compound  space group  functional  volume [Å3/atom]  experiment
ScYZn  Pnma  r2SCAN  23.1  -
S2Ti  R-3m  r2SCAN+rVV10  21.1  S2Ti (C2/m): volume 39.12 Å³/atom (diffraction)
Ca2Ga2O5  Ima2  r2SCAN  12.1  -
CMn7Na32O32  P1  r2SCAN+U  13.0  -
Mg12Se24SnZn11  Pm  HSEsol  24.5  -
As3LaZn3  Pnma  r2SCAN+rVV10  21.1  volume 21.41 Å³/atom (296 K, diffraction)
NiY2Zn  P2_1/m  r2SCAN  21.6  -
Ga3Ho  P6_3/mmc  r2SCAN  18.7  Ga3Ho (Pm-3m): volume 18.87 Å³/atom (diffraction)
CScTa  P3m1  r2SCAN+rVV10  15.1  -
AgSc4Zn3  P4/mmm  r2SCAN  18.8  -
NPtTi3  Cmcm  r2SCAN  13.7  -
FeB-type NiY  -  r2SCAN  20.1  volume 20.34 Å³/atom (diffraction)